Computed values

GaIr₂Ta, (100)-oriented film, thickness ≈ 8 Å, indexed as {110} in the underlying tetragonal cell, Si substituted for the outermost Ga by r²SCAN → work function 5.01 eV
HgCuAgSiS₄ in #82, (100) surface plane, 5.5 Å thick layer by GGA-PBEsol → specific surface energy 0.56 J/m^2
rock-salt MgSe in Fm-3m, Nb substituting for Mg, 1 in 16 by optPBE-vdW → theoretical largest energy gap near the Fermi level 1.506 eV, theoretical energy gap between occupied and unoccupied states 0.160 eV [experimental value: undoped MgSe (zinc blende, F-43m): band gap 4.05 eV (300 K)]
Sr₂Ba₂S₃O in #139 by r²SCAN → modulus of rigidity (Hill average) 30.39 GPa, Young's modulus (Voigt–Reuss–Hill average) 76.13 GPa, Poisson's ratio (Voigt–Reuss–Hill average) 0.253, isotropic aggregate VP 4.701 km s⁻¹, polycrystalline shear wave velocity 2.704 km s⁻¹, elastic Debye temperature θD 294.2 K
ordered Hf₀.₆Zr₀.₄S₁.₆Te₀.₄ in #8 by r2SCAN+D3(BJ) → theoretical electronic band gap 0.18 eV
IrRb₄O₄ in #87, (100) surface plane, 16.3 Å thick layer by MACE-MPA-0 (machine-learned potential) (remark: not the ground state) → specific surface energy 0.36 J/m^2
MnLa₄OSe₆ in #186 by r²SCAN → largest local magnetic moment (spin contribution) 4.390 μ_B
ZnCuTi₄ in #123, (110) surface plane, 10.3 Å thick layer by r²SCAN → work function 4.17 eV
Al₆Cu₂AgNi in #156, Au_{Ni} center, on 1 of 4 sublattice sites by r²SCAN → electronic density of states near the Fermi level (within about 0.4 eV) 0.256 states/eV per atom
famatinite Cu3SbS4 in I-42m, Ge substituting for S, 1 in 16 by HSE → electronic density of states near the Fermi level (within about 0.4 eV) 0.117 states/eV per atom
Ta6C5N in Amm2 by GGA-PBEsol → enthalpy of formation -0.36 eV/atom
Ru₃MoTi₄ in #123, Nb_{Ti} center (next to 8 Ru), on 1 of 16 sublattice sites by HSEsol → electronic density of states near the Fermi level (within about 0.4 eV) 0.417 states/eV per atom
ordered In₀.₂₅Al₀.₇₅P₀.₇₅Sb₀.₂₅ in #160, V_{In}⁰ center, 32 atoms per supercell, pure elements as reference by vdW-DF2 (remark: doubtful: it includes the strain energy of another functional's geometry) → energy of formation 2.15 eV
Heusler AlNi₂Ti, (110) surface plane, 4.1 Å thick layer by r²SCAN → specific surface energy 2.01 J/m^2
Ba₅Ge₂Bi in #140, V_{Ge}⁰ center, supercell of 32 atoms by HSE → electronic density of states near the Fermi level (within about 0.4 eV) 0.453 states/eV per atom
Rh₂RuYC in #65, Co_{Rh} center, on 1 of 12 sublattice sites by HSE → electronic density of states near the Fermi level (within about 0.4 eV) 0.247 states/eV per atom, spin polarisation of the electronic states near the Fermi level -32.92 %, net magnetic moment of the simulation cell (spin only) 5.287 μ_B, largest local magnetic moment (spin contribution) 2.007 μ_B
SnZnCu₂SeTe₃ in #8, (010) surface plane, 4.2 Å thick layer by GGA-PBEsol → theoretical direct gap Eg,dir 0.855 eV
InGa4Al2As7 in R3m, neutral Al-on-As antisite (site 1 of 7), 42-atom cell, from the pure elements by PET-OMat-S+D3(BJ) (machine-learned potential) → energy of formation 2.26 eV
Mg3SnSTeSe2 in Cm by r²SCAN → directional harmonic mean hole mass ⟨1/mh*⟩⁻¹ 0.432 m_0, median optical excitation energy 4.343 eV, alloy formation enthalpy from the Cm parent compounds Mg₃SnSSe₃ and Mg₃SnSTe₃ 12.71 meV atom⁻¹
ScFeSi in P-62m by PBEsol+DMFT → highest long-lived on-site d-electron moment in the paramagnetic (PM) phase 0.441 μ_B, maximum short-time (τ = 0) d-shell moment 1.779 μ_B, quasiparticle mass enhancement 1.630
L21 SnNi₂Nb by r2SCAN+rVV10 → cell volume per atom 14.4 Å^3/atom [experimental value: volume 14.74 Å³/atom (diffraction)]
NiMnSe₄ in #12 by rev-vdW-DF2 → magnetic moment 0.40 μB per atom
SnGe10Si in P3m1, neutral Ge-on-Sn antisite, 48-atom cell, from the pure elements by r²SCAN → energy of formation -0.30 eV
In₃Zn₂ in #127, (100) surface plane, 7.2 Å thick layer by r²SCAN → electronic density of states near the Fermi level (within about 0.2 eV) 0.329 states/eV per atom
Pb₇Se₄Te₃ in #71 by r²SCAN → cell parameter a 4.467 Å, cell length b 6.357 Å, cell parameter along the c axis 31.34 Å
InGa2AlO6 in C2/c, (001) surface, 5.2 Å film by HSE → theoretical direct gap Eg,dir 3.425 eV
Zr₅Te₄ in #87, Cd_{Zr} center (12-fold site), on 1 of 15 sublattice sites by optPBE-vdW → electronic density of states near the Fermi level (within about 0.4 eV) 0.605 states/eV per atom
iron digermanide in #136 by SCAN → cell volume per atom 16.1 Å^3/atom
HgPF₆Br in #1 by PET-MAD-S 1.6+D3(BJ) (machine-learned potential) → enthalpy of formation -2.29 eV/atom
Li4CuNBr2 in Immm, (100) surface, 5.5 Å film by HISS+SOC → electron affinity 3.19 eV
Cd₂Th in #191, (11-20) surface plane, 5.0 Å thick layer by HISS → work function 3.94 eV
Pt₄La₃Ge₂ in #12, (010) surface plane, 4.3 Å thick layer by HSE → theoretical electronic band gap 0.00 eV